Simulation summary

| Formula | Space group | Case | measured | Functional | Remark | Result |
|---|---|---|---|---|---|---|
| Fe3Ge | Fm-3m | - | Fe3Ge (Pm-3m): ordered moment 2.2 μB (for Fe, by magnetisation measurements) | r²SCAN+rVV10 | - | mean density of states in a window of roughly ±0.4 eV centred on E<sub>F</sub> 0.774 states/eV per atom; spin polarisation near the Fermi level -49.19 %; maximum local spin moment 2.680 Bohr magnetons |
| HfTa7C8 | P2/m | neutral Ta vacancy (site 1 of 5), 32-atom cell, from the pure elements | - | r²SCAN+SOC | - | formation enthalpy 4.1 eV |
| Al<sub>3</sub>Nb<sub>2</sub>Ru<sub>6</sub>Ti | Immm, No. 71 | (001)-oriented surface, 12.9 Å film | - | HSE06 hybrid DFT | - | calculated band-gap energy 0.0 eV |
| CdS<sub>4</sub>SeZn<sub>4</sub> | I-4m2, No. 119 | (100)-oriented surface, 3.9 Å film | - | HSE06 hybrid DFT | - | E<sub>surf</sub> 0.3 J/m2 |
| AgF<sub>6</sub>Hg | P-1, No. 2 | neutral fluorine interstitial, 32-atom cell, from the pure elements | - | HSE06 hybrid DFT | doubtful: it includes the strain energy of another functional's geometry | formation enthalpy 0.6 eV |
| F<sub>6</sub>ReZn | R-3, No. 148 | (11-20)-oriented surface, 7.8 Å film | - | r2SCAN meta-GGA | - | EA 4.9 eV |
| RbUO3 | Pm-3m | - | ordered moment 0.2 μB (for U, low-temperature neutron powder diffraction) | PBEsol+U | - | maximum local spin moment 0.872 Bohr magnetons |
| Sn2As2Se5 | P-3m1 | S substituting for Se (next to 3 As), 1 in 20 | - | r²SCAN+rVV10 | doubtful: the cells may differ in a second way, such as a distortion that only some of them made, so their differences needn't come from the stated change | substitutional energy 0.1 eV |
| Mg2Ga | P63/mmc | - | - | HSE06 hybrid DFT | - | calculated band-gap energy 0.0 eV |
| Br<sub>4</sub>Cl<sub>2</sub>ReTl<sub>2</sub> | C2/m, No. 12 | (001)-oriented surface, 5.9 Å film | - | optB88-vdW | not the ground state | calculated band-gap energy 0.7 eV |
| Ag<sub>6</sub>Ga<sub>8</sub>In | R-3, No. 148 | neutral gallium vacancy defect (9-fold site), 30-atom cell | - | HSE06 hybrid DFT | - | mean density of states in a window of roughly ±0.4 eV centred on E<sub>F</sub> 0.262 states/eV per atom |
| Ba<sub>3</sub>Pb<sub>5</sub> | Cmcm, No. 63 | (110)-oriented surface, 14.0 Å film | - | r²SCAN+SOC | - | electron work function 2.8 eV |
| chalcopyrite ZnSnP2 | I-42d | Hf substituting for Sn, 1 in 8 | - | PET-OMat-S (machine-learned potential) | - | substitutional energy -0.8 eV |
| Bi<sub>2</sub>SnZr<sub>6</sub> | P-62m, No. 189 | (10-10)-oriented surface, 13.3 Å film | - | SOGGA | - | electron work function 3.6 eV |
| BeCdSSe | P3m1, No. 156 | (11-20)-oriented surface, 5.7 Å film | - | mTASK | - | calculated E<sub>g</sub> (direct) 3.726 eV |
| SnAs | - | (100) film, about 8 Å thick, with Ga for the outermost Sn | - | DFT-LDA | doubtful | mean density of states in a window of roughly ±0.2 eV centred on E<sub>F</sub> 0.393 states/eV per atom |